{"compound": "CuBe2GaTe4", "space_group": "I-4", "method": "HSE", "volume [Å³ per atom]": 24.8}
{"compound": "AgTe", "space_group": "C2/m, no. 12", "method": "optB86b-vdW", "volume [Å³ per atom]": 28.4, "lab value": "AgTe (Pnma): volume 25.74 Å³/atom (diffraction)"}